{"compound": "lithium strontium lead antimonide (Li₂SrPbSb₂)", "space_group": "P-3m1", "method": "SevenNet-l3i5 (machine-learned potential)", "elastic constant C44 [GPa]": 12.06, "Poisson's ratio (Hill average)": 0.322, "longitudinal speed of sound in a polycrystal [km/s]": 2.798, "transverse speed of sound in a polycrystal [km/s]": 1.433, "elastic Debye temperature [K]": 159.7}
{"compound": "H₄PbNCl₃", "space_group": "R3", "method": "hybrid DFT (HSE06)", "theoretical band gap [eV]": 3.49}
{"compound": "HfMo5Ga2", "space_group": "P-4m2", "method": "DFT (PBEsol)", "bulk modulus [GPa]": 219}
{"compound": "intermetallic MgYIr₂Ga₂", "space_group": "P-3m1", "system": "(0001)-plane biaxial strain: +1%", "method": "DFT (PBEsol)", "volume [Å³/atom]": 17.4}
{"compound": "yttrium scandium indium nitride (YSc₂In₃N₆)", "space_group": "P-3m1", "method": "DFT (PBEsol)", "volume [Å³/atom]": 12.4}
{"compound": "Cu₂InGaSe₂S₂", "space_group": "Fmm2", "method": "r2SCAN+SOC", "hole mass (harmonic mean over directions) [m_e]": 0.257, "energy of mixing from Cu2InGaS4 and Cu2InGaSe4 in the I-42m structure [meV/atom]": 7.132}
{"compound": "NaRbBi2Se4", "space_group": "C2", "system": "on the lattice of NaRbBi2S4", "method": "DFT (r2SCAN)", "mean distance to the nearest neighbour [Å]": 2.807, "mean distance from the Se site to its 5 nearest neighbours [Å]": 3.007}
{"compound": "tantalum copper germanide (TaCuGe₂)", "space_group": "P4/nmm", "method": "hybrid DFT (HSE06)", "bulk modulus [GPa]": 159}
{"compound": "strontium cadmium oxide (Sr₂CdO₃)", "space_group": "P-3m1", "method": "PET-OMAD-S (machine-learned potential)", "remark": "without LO-TO splitting", "highest zone-center phonon frequency [cm-1]": 443}
{"compound": "ordered Mg₀.₅Cd₀.₅O", "space_group": "R-3m", "method": "DFT (PBEsol)", "remark": "without LO-TO splitting", "highest zone-center phonon frequency [cm-1]": 493}
{"compound": "Cs₂SrZnI₂Br₄", "space_group": "I4/mmm", "method": "LDA+U", "mean electron effective mass [m_e]": 0.28}
{"compound": "cesium potassium gold phosphide (CsK₃Au₂P₂)", "space_group": "Pm", "method": "r2SCAN50", "theoretical band gap [eV]": 3.45}
{"compound": "intermetallic Ti₃Ta₆Mo₂W", "space_group": "Immm", "method": "PET-OMAD-S (machine-learned potential)", "transverse speed of sound in a polycrystal [km/s]": 1.803, "elastic Debye temperature [K]": 236.9}
{"compound": "Mg2Zn5Se7", "space_group": "R3m", "system": "on the lattice of Mg2Zn5S7", "method": "DFT (PBEsol)", "theoretical band gap [eV]": 1.99}
{"compound": "ZnAg6Al", "space_group": "P-6m2", "method": "r2SCAN+D3(BJ)", "remark": "doubtful: it includes the strain energy of another functional's geometry", "formation energy [eV/atom]": -0.02}
{"compound": "indium gold antimonide (In₃AuSb₄)", "space_group": "I-42m", "method": "DFT (r2SCAN)", "lattice constant a [Å]": 6.369, "lattice constant c [Å]": 13.28, "density [g/cm³]": 6.342, "mean distance to the nearest neighbour [Å]": 2.738}
{"compound": "rubidium sodium platinum carbide (RbNaPtC₂)", "space_group": "P3m1", "method": "hybrid DFT (HSE06)", "density [g/cm³]": 4.621, "mean distance to the nearest neighbour [Å]": 2.104, "lattice constant a [Å]": 5.115, "lattice constant c [Å]": 5.195, "mean distance from the Na site to its 12 nearest neighbours [Å]": 3.460}
{"compound": "Ga₂AlBAs₄", "space_group": "R3m", "method": "DFT (PBEsol)", "shear modulus (Hill average) [GPa]": 46.76, "Young's modulus (Hill average) [GPa]": 117.2, "elastic constant C11 [GPa]": 140.5, "elastic constant C12 [GPa]": 46.79, "elastic constant C13 [GPa]": 40.11, "elastic constant C33 [GPa]": 177.6}
{"compound": "intermetallic MgZn₃Zr₄Rh₄", "space_group": "I4mm", "system": "uniaxial strain ε = -2.4% along [001]", "method": "hybrid DFT (HSE06)", "volume [Å³/atom]": 16.5}
{"compound": "ScVO4", "space_group": "P2/c", "method": "DFT (r2SCAN)", "remark": "without LO-TO splitting", "highest zone-center phonon frequency [cm-1]": 864, "experimental value": "ScVO4 (I41/a): highest zone-centre phonon = 826.1 cm⁻¹ (powder, Raman)"}
{"compound": "Si₄GeC₃", "space_group": "P-43m", "system": "(001)-plane biaxial strain: +0.8%", "method": "hybrid DFT (HSE06)", "volume [Å³/atom]": 12.7}
{"compound": "intermetallic Sr₂CaAu", "space_group": "Amm2", "method": "PET-OMat-S (machine-learned potential)", "volume [Å³/atom]": 40.5}
{"compound": "MoFe2AlN", "space_group": "P4/mmm", "method": "DFT (r2SCAN)", "remark": "without LO-TO splitting", "highest zone-center phonon frequency [cm-1]": 634}
{"compound": "CdBe₄SSe₄", "space_group": "I-4m2", "method": "DFT (PBEsol)", "volume [Å³/atom]": 18.2}